Q: What does r2SCAN give for a (111)-oriented surface of SnRu2U2 (P4/mbm, #127)?
A: The surface formation energy is 1.2 J m⁻².

Task: estimate the r2SCAN result for LaMgNi2Sn2 (P-3m1).
Answer: formation enthalpy -0.5 eV atom⁻¹

Task: estimate the HSE06 result for CaY2O4 (Cmcm).
Answer: computed direct band gap 4.85 eV and computed band-gap energy (incl. SOC) 4.72 eV

Task: estimate the r2SCAN result for HfSeI (Pmmn, #59).
Answer: ρ 7.11 g cm⁻³, decomposition energy ΔEd (compound minus competing phases) 26 meV atom⁻¹, E_coh per atom 4.63 eV atom⁻¹ and D(EF) 0.34 per eV per atom

Task: estimate the r2SCAN+rVV10 result for bismuth trifluoride (Pnma, #62).
Answer: ρ 8.35 g cm⁻³, decomposition energy ΔEd (compound minus competing phases) -333 meV atom⁻¹ and E_coh per atom 3.97 eV atom⁻¹
Experimentally, BiF3 (cubic, Fm-3m) has a density of 8.3 g/cm³ (298 K). Experimentally, BiF3 (phase not stated) has a cohesive energy of 3.47 eV per atom (heats of formation).

Q: What does r2SCAN+rVV10 give for BaKPSe4 (Pnma, #62)?
A: The net magnetization is 0.0 μB per atom.

Q: What does G0W0 from r2SCAN (with r2SCAN's spin-orbit coupling added) give for InGeS3 (P-31m, #162)?
A: The computed direct QP gap (G₀W₀+SOC) is 2.81 eV and the computed offset of the smallest direct gap above the band gap in G0W0 with SOC is 0.64 eV.

Task: estimate the r2SCAN result for Ga2Ni6Nd3 (Im-3m, #229).
Answer: ρ 8.42 g cm⁻³, decomposition energy ΔEd (compound minus competing phases) 15 meV atom⁻¹ and D(EF) 0.73 per eV per atom

Q: What does HSE06 give for scheelite strontium tungstate (I4_1/a, #88)?
A: The smallest HSE06 direct gap between the first and second conduction bands near the band edge (up to 5 eV) is 0.00 eV.

Q: What does r2SCAN give for Al2Te2Se (Cc, #9)?
A: The formation enthalpy is -0.7 eV atom⁻¹.

Q: What does r2SCAN give for a (010)-oriented surface of Hf2MgN3 (Pnma, #62)?
A: The r2SCAN energy change on adsorption of H2O without dissociation is -0.77 eV.

Task: estimate the HSE06 result for CdCu2SiSe3S (Pmn2_1, #31).
Answer: computed band gap 1.8 eV

Q: What does r2SCAN give for La3N2 (R-3m, #166)?
A: The V/N is 23 Å^3/atom.

Q: What does PBEsol give for MoUC2 (Pnma, #62)?
A: The V/N is 12 Å^3/atom.
When it is measured, the volume is 12.54 Å³/atom (diffraction).

Task: estimate the r2SCAN result for Nb8Ti8LuLa7Ba12O60 (P3m1, #156).
Answer: net magnetization 0.0 μB per atom

Task: estimate the QSGW with the vertex result for Ga3SiCN3 (Pm, #6).
Answer: bandgap Eg (QSGW + vertex) 4.42 eV and minimum vertical gap Eg,dir at the vertex-corrected QSGW level 4.42 eV

Task: estimate the r2SCAN result for Mn2La2Si2C (C2/m, #12).
Answer: modulus of rigidity (G) 52 GPa and E 128 GPa

Task: estimate the RPA, on RPBE's structures result for a (111)-oriented surface of Cr2CuSe4 (Fd-3m, #227) (sites: 1).
Answer: chlorine adsorption energy in the random phase approximation -1.20 eV

Task: estimate the r2SCAN result for a (-135)-oriented surface of ordered Cd0.125Zn0.875InPS (P1, #1).
Answer: surface formation energy 0.6 J m⁻²

Q: What does r2SCAN+U give for Li5Ni2Fe5O12 (C2)?
A: The ρ is 4.80 g cm⁻³ and the decomposition energy ΔEd (compound minus competing phases) is 23 meV atom⁻¹.

Q: What does r2SCAN give for monoclinic rubidium tantalate?
A: The V/N is 17 Å^3/atom.
Measurements on RbTaO3 (C2/m) find a volume of 16.53 Å³/atom (diffraction).

Q: What does r2SCAN+rVV10 give for a (001)-oriented surface of In4BiTe3 (I4/mmm, #139)?
A: The surface formation energy is 0.4 J m⁻².

Task: estimate the r2SCAN (on a learned potential's structures, which DFT didn't relax again where its forces were small, with any size correction from that potential's own relaxations) result for Lu2BaO4 (Pnma, #62).
Answer: diffusion barrier of interstitial copper along the most favourable path 0.84 eV

Task: estimate the HSE06 result for Ga5Sc3O12 (Ia-3d, #230).
Answer: computed direct band gap 5.45 eV, computed band-gap energy (incl. SOC) 5.45 eV, ρ 5.26 g cm⁻³ and decomposition energy ΔEd (compound minus competing phases) 58 meV atom⁻¹

Q: What does r2SCAN+U give for GdCuW2O8 (P-1)?
A: The modulus of rigidity (G) is 42 GPa and the E is 112 GPa.

Task: estimate the r2SCAN result for CoFe6Ge (R-3m, #166).
Answer: modulus of rigidity (G) 85 GPa and E 220 GPa

Task: estimate the HSE06 result for Sc2MgO4 (Fd-3m, #227).
Answer: V/N 12 Å^3/atom

Q: What does r2SCAN give for ordered Ba0.875Sr0.125Al2O4 (P1, #1)?
A: The formation enthalpy is -3.3 eV atom⁻¹.

Task: estimate the HSE06 result for Sc2GeO5 (C2/c, #15).
Answer: computed band gap 5.9 eV

Task: estimate the r2SCAN, from the Fermi surface result for Co5Mn6Ge (Cmmm, #65).
Answer: average plasma frequency 3.12 eV

Q: What does PBEsol give for the (110) surface of MgGa2SiN4 (Pmn21)?
A: The surface formation energy is 1.7 J m⁻².

Q: What does r2SCAN give for Ni8As2P (C2/m, #12)?
A: The net magnetization is 0.0 μB per atom.